Within r²SCAN+D4, SbBr4Cl (space group P-1) is found to have an energy of formation of -0.52 eV per atom.
silver niobate (space group #189) was studied in r²SCAN, where its volume equals 14.3 Å³ per atom. In the lab, AgNbO3 (Pbcm) shows a volume of 12.15 Å³/atom (292 K, diffraction).
Rb3FeO4 (space group Imm2) was studied in r²SCAN+U, where its energy of formation equals -1.44 eV per atom.
Within r²SCANh, TlSr2TaO6 (space group #12) is found to have a calculated band gap of 3.52 eV.
Within r²SCAN, Cs2SnAs2 (space group #72) is found to have a net moment of 0.00 μB per atom.
Within r²SCAN+U+V, CsReF4 (space group I4/mcm) (element: Re) is found to have a mean U by linear response in r2SCAN of 1.84 eV and a mean V to the ligands by linear response in r2SCAN of 0.33 eV.
Within r²SCAN+rVV10, MgSO3·5H2O (space group #1) (spin polarization neglected) is found to have a density of 1.86 g/cm³ and a cohesive energy of 3.86 eV/atom.
KHgBi (space group #129) was studied in r²SCAN+rVV10, where its volume equals 33.4 Å³ per atom.
CaVO3 (space group #62) was studied in r²SCAN, where its shear modulus equals 43 GPa and its Young's modulus equals 111 GPa.
Within PBE, K2NiP2 (space group #63) is found to have a volume of 25.1 Å³ per atom. When K2NiP2 (Cmcm) is measured, the volume is 24.76 Å³/atom (diffraction).
calcium fluoride (space group #136) (spin polarization neglected) was studied in r²SCAN, where its density equals 2.73 g/cm³ and its cohesive energy equals 5.44 eV/atom. Experimentally, CaF2 (CaF2 type, Fm-3m) has a density of 3.18 g/cm³. Experimentally, CaF2 (Fm-3m) has a cohesive energy of 1548 kJ/mol (enthalpy of atomization).
Within r²SCAN, Mn3Ni4Al (space group #166) is found to have a volume of 12.2 Å³ per atom.
Within PBE, Mo3N2 (space group I4/mmm) is found to have a volume of 11.3 Å³ per atom.
Within rev-vdW-DF2, potassium tetrabromoplatinate(II) (space group #123) is found to have a density of 4.27 g/cm³ and an energy above competing phases of 40 meV/atom.
K4LiMnFe4O10 (space group #122) was studied in r²SCAN+U, where its density equals 3.44 g/cm³ and its energy above competing phases equals 75 meV/atom.
CeFeSi (space group #129) was studied in r²SCAN, where its largest atomic moment equals 1.48 μB, its magnetisation equals 0.00 T and its size of the spin polarisation at Fermi level equals 0.0 %.
NaCo2MnO6 (space group Cm) was studied in r²SCAN+U, where its net moment equals 0.00 μB per atom.
Within r²SCAN, Ge(SeO3)2 (space group #14) is found to have a density of 4.26 g/cm³, an energy above competing phases of -48 meV/atom and a cohesive energy of 4.01 eV/atom. Experiment gives Ge(SeO3)2 (P21/c) a density of 4.336 g/cm³ (α, monoclinic, single crystal, X-ray density from lattice parameters).
FeTiCl4 (space group C2/m) was studied in r²SCAN+U+rVV10, where its largest atomic moment equals 3.61 μB, its magnetisation equals 0.00 T and its lead of parallel spins over the best other order equals -21 meV per magnetic atom.
Zr3Ti2Sn3C (space group #193) was studied in r²SCAN, where its volume equals 18.8 Å³ per atom.
PbEu2I6 (space group R-3m) was studied in r²SCAN+U, with Eu²⁺ and U = 5 eV, where its position of the lowest empty 4f level by r2SCAN+U equals 10.5 eV and its position of the highest filled 4f level by r2SCAN+U equals 0.2 eV.
Within r²SCAN, EuAuIn2 (space group #63) is found to have a net moment of 1.77 μB per atom.
MoPt2Zn (space group #123) was studied in r²SCAN, where its volume equals 14.7 Å³ per atom.
BeP3 (space group #122) was studied in r²SCAN, where its calculated band gap equals 0.00 eV.
Within HSEsol, rubidium tungstate (space group #12) is found to have a volume of 20.0 Å³ per atom. In the lab, it shows a volume of 20.38 Å³/atom (diffraction).
Ti3Ge (space group #223) was studied in PBE, where its net moment equals 0.00 μB per atom.
AcSCl (space group #129) was studied in r²SCAN, where its net moment equals 0.00 μB per atom.
Co2TeO6 (space group #14) was studied in r²SCAN+U+rVV10, where its energy of formation equals -1.09 eV per atom.
Within r²SCAN, RbCrMo2O8 (space group #147) is found to have an energy of formation of -2.26 eV per atom.
BeAlB (space group #216) was studied in r²SCAN, where its shear modulus equals 143 GPa and its Young's modulus equals 322 GPa.
K5Ni2Sn6As6 (space group #156) was studied in r²SCAN, where its density equals 4.66 g/cm³, its cohesive energy equals 3.06 eV/atom and its states at Fermi level equals 0.177 per eV per atom.
Within r²SCAN, Ni3Bi (space group #194) is found to have a net moment of 0.33 μB per atom.